PBE0 predicts that titanium orthosilicate in P2₁ (lattice parameters set to GeSiO₄ values) has a calculated band gap of 6.39 eV.

GLLB-SC gives ordered GaSe₀.₂₅S₀.₇₅ in P3m1 (-0.75% isotropic strain within the (0001) plane) a calculated band gap of 2.48 eV.

PBE0@PBE gives WMoS₃Te in P3m1 (ε_biax = +3% in the (0001) plane, all other strains zero) a calculated band gap of 1.18 eV.

HSE03 predicts that copper indium oxide in P4mm has a calculated band gap of 0.00 eV.

r2SCAN gives Sc₂TaNbO₈ in P2 (75% unlike-species pairs, P2 ordering) a calculated band gap of 4.15 eV.

HSE06@PBE predicts that InAlO₃ in C2/m has a calculated band gap of 3.81 eV.

PBE gives Ba3Ti2SnO9 in Cmmm (+2.4% uniaxial strain along [100]) a calculated band gap of 2.18 eV.

GW (G₀W₀@PBE) gives zinc silicon nitride in P3m1 (at 5 gigapascals) a calculated band gap of 2.21 eV.

HSE06@PBE gives PbZrO₂Se in P4/mmm (at 10 gigapascals) a calculated band gap of 1.25 eV.

AM05 predicts that LaSiGeTaO₈ in I-4m2 (-1.5% isotropic strain within the (100) plane) has a calculated band gap of 3.13 eV.

PW91 gives Hg₃S₂Se in P3m1 a calculated band gap of 0.00 eV.

r2SCAN gives La₂AsF₂Cl in P4mm a calculated band gap of 0.60 eV.

GW (G₀W₀@PBE) predicts that LiBaGaP₂ in I-4m2 has a calculated band gap of 0.92 eV.

PBEsol gives Ba₂LaNbO₆ in C2/m (-2.4% isotropic strain within the (001) plane) a calculated band gap of 3.04 eV.

PBEsol predicts that NiO in R-3m (+2% uniaxial strain along [11-20]) has a calculated band gap of 0.70 eV. In the lab, unstrained NiO (R-3m) shows a band gap of 3.5 eV (4 K, optical reflectivity).

PBEsol predicts that rock-salt silver monobromide (+0.5% isotropic strain within the (111) plane) has a calculated band gap of 0.49 eV. Experiment gives AgBr (Fm-3m) a band gap of 2.69 eV (an indirect gap, at 4.2 K, by optical absorption, on a pure crystal).

PBE0@PBE gives a sheet of WMoTe4 (-2% biaxial strain in its plane) a calculated band gap of 2.29 eV.

PBEsol predicts that Pb2SSe in P4mm has a calculated band gap of 0.15 eV. Experiment gives PbS0.5Se0.5 (alloy, Fm-3m) a band gap of 0.33 eV (300 K).

B3LYP gives SiGe in P63mc (started as P63mc) a calculated band gap of 1.42 eV. Experimentally, Si0.5Ge0.5 (alloy, amorphous) has an optical gap of 1.43 eV (film, hydrogenated a-Si,Ge:H, about 50 at.% Ge, magnetron sputtered, Tauc plot).

PBE0@PBE predicts that ordered ZnS₀.₅Te₀.₅ in P-4m2 (-0.75% isotropic strain within the (110) plane) has a calculated band gap of 2.46 eV. When unstrained ZnS0.5Te0.5 (alloy) is measured, the band gap is 2.36 eV.

HSE06@PBE gives NaMg₄LaP₄ in P2/m a calculated band gap of 1.63 eV.

PBEsol gives Ba₄Co₂P₃Cl₃ in C2/m a calculated band gap of 0.00 eV.

PBE+D3 gives BaCa₂PAs in P4mm (-1.6% isotropic strain within the (100) plane) a calculated band gap of 1.66 eV.

mBJ gives Sc₂PbS₄ in Pnma a calculated band gap of 2.19 eV.